r2SCAN+rVV10 gives monoclinic Cl8 Cs1 Os1 Tl2 (space group P2/m) a net magnetization of 0.00 μB per atom. DFT (r2SCAN) predicts that hexagonal Au5 Ta1 (space group P-62m) has a K0 of 181 GPa. DFT (r2SCAN) gives orthorhombic B4 Nb2 Ti1 (space group Immm) a mean net atomic charge of Ti from Bader analysis of 1.54 e, a mean net atomic charge of Nb from Bader analysis of 1.07 e and a mean net atomic charge of B from Bader analysis of -0.92 e. r2SCAN+rVV10 predicts that triclinic C6H10NO5P (space group P-1) has a mean atomic volume of 8.6 Å3/atom. In the lab, it shows a volume of 9.30 Å³/atom (293 K, diffraction). DFT (r2SCAN) predicts that cubic Cu1 Mg1 Pt1 Sc1 (space group F-43m) has an unscreened plasma frequency of 6.31 eV, a square root of the mean-square Fermi velocity of 6.89 ×10⁵ m/s and a λ × ρ0 of 8.78 ×10⁻¹⁶ Ω m². DFT (r2SCAN) predicts that rhombohedral Ba1 In2 Pd4 Sn1 (space group R-3m) has a DOS at the Fermi level (SOC included) of 0.51 per eV per atom. r2SCAN+rVV10 gives Hg2NbF6 (space group P-31m) a formation energy per atom of -2.57 eV/atom. DFT (r2SCAN) predicts that trigonal In3 La9 N2 (space group P-3m1) has a net magnetization of 0.12 μB per atom. DFT (r2SCAN) predicts that rhombohedral C2 Ta1 Zr1 (space group R-3m) has a colour parameter L* of 58, a CIELAB red-green coordinate a* of 5, a CIELAB b* of -10 and a chroma C* of 11. r2SCAN+rVV10 predicts that tetragonal indium(I) selenide (space group I4_1/amd) has an In 5s orbital occupancy per atom of 1.2, an occupied In 5s band center relative to the Fermi level of -4.68 eV, an In 5p orbital occupancy per atom of 1.6, a Se 4p orbital occupancy per atom of 4.5 and an occupied Se 4p band center relative to the Fermi level of -3.00 eV. r2SCAN+U+rVV10 predicts that monoclinic Cl5 K1 Mn1 Sr1 (space group C2/c) has a mean atomic volume of 31.1 Å3/atom. DFT (r2SCAN) predicts that rhombohedral Al4 Co1 Ir2 La1 (space group R-3m) has an elastic stiffness constant C11 of 262 GPa, an elastic stiffness constant C12 of 92.1 GPa, an elastic stiffness constant C13 of 63.2 GPa, an elastic stiffness constant C33 of 170 GPa, an elastic stiffness constant C44 of 67.6 GPa and an elastic stiffness constant C14 of -26.4 GPa. DFT (r2SCAN) predicts that hexagonal Al3 Ge2 Mn1 Sc3 (space group P-62m) has a K0 of 98 GPa. DFT (r2SCAN) predicts that Li4MgN3H3 (space group Imm2) has a Mg-site Vzz of -1.35 ×10²¹ V/m², an EFG asymmetry parameter η at the Mg site of 0.61, an absolute value of the nuclear quadrupole coupling constant of magnesium of 6.49 MHz and a highest zero-field quadrupole resonance frequency of the Mg nuclei of 1.83 MHz. DFT (r2SCAN) gives monoclinic Bi1 Pd1 Pt1 (space group C2/m) a Pd-site Vzz of 4.91 ×10²¹ V/m², an EFG asymmetry parameter η at the Pd site of 0.87, an absolute value of the nuclear quadrupole coupling constant of palladium of 78.3 MHz, a highest zero-field quadrupole resonance frequency of the Pd nuclei of 21.2 MHz, a Bi-site Vzz of -5.49 ×10²¹ V/m² and an EFG asymmetry parameter η at the Bi site of 0.87. r2SCAN+U shifted to the HSE06 gap predicts that rhombohedral Co1 Mg2 Np1 O6 (space group R3) has a static index of refraction (electronic only) of 2.14, a high-frequency dielectric constant ε∞ of 4.59, a real refractive index (589 nm) of 2.24, an optical birefringence (λ → ∞) of 0.010, a refractive-index anisotropy at 589 nm of 0.016 and an Abbe's number of 15. r2SCAN+U predicts that trigonal Ba3 Mn1 O9 Ru2 (space group P-3m1) has a mean net atomic charge of Ba from Bader analysis of 1.60 e, a mean net atomic charge of Mn from Bader analysis of 1.62 e, a mean net atomic charge of Ru from Bader analysis of 2.06 e and a mean net atomic charge of O from Bader analysis of -1.17 e. DFT (r2SCAN) predicts that Sc4Au3Al (space group R-3m) has an electronic DOS at the Fermi energy of 0.56 per eV per atom. DFT (r2SCAN) gives BiTaW2O10 (space group Amm2) an electron effective mass mn* (density of states) of 0.62 mₑ, an effective conduction band density of states (300 K) of 1.2e+19 cm^-3, a CB1–CB2 separation of 0.24 eV, a hole effective mass mh* of 2.3 mₑ, a hole density-of-states effective mass of 3.6 mₑ and a NV (300 K) of 1.7e+20 cm^-3. DFT (r2SCAN) gives rhombohedral In2 Mg2 Sr1 Zn2 (space group R-3m) an absolute value of the nuclear quadrupole coupling constant of magnesium of 0.220 MHz, a highest zero-field quadrupole resonance frequency of the Mg nuclei of 0.066 MHz, a Zn-site Vzz of 7.22 ×10²¹ V/m², an EFG asymmetry parameter η at the Zn site of 0.00, an absolute value of the nuclear quadrupole coupling constant of zinc of 21.3 MHz and a highest zero-field quadrupole resonance frequency of the Zn nuclei of 6.39 MHz. DFT (r2SCAN) predicts that rhombohedral Al4 Ca1 Ir2 Ni1 (space group R-3m) has a hyperbolic window width of 0.00 eV and a ⟨ε2^inter⟩ (800–2500 nm) of 27. r2SCAN+U+rVV10 predicts that triclinic Cl8 Cu2 Hf1 Na1 (space group P-1) has a mean net atomic charge of Na from Bader analysis of 0.87 e, a mean net atomic charge of Cu from Bader analysis of 0.83 e, a mean net atomic charge of Hf from Bader analysis of 2.50 e and a mean net atomic charge of Cl from Bader analysis of -0.63 e. r2SCAN+rVV10 gives tetragonal cesium hydrosulfide (space group I4/m) a Pugh's ratio B/G of 1.57, a longitudinal wave velocity of 3.05 km/s, a S-wave velocity VS of 1.79 km/s, a mean sound velocity vm of 1.99 km/s, a Debye temperature TD of 202 K and a κph,min of 0.43 W/m-K. DFT (r2SCAN) predicts that tetragonal Ir6 Mg1 Ru1 (space group P4/mmm) has a formation energy per atom of -0.13 eV/atom.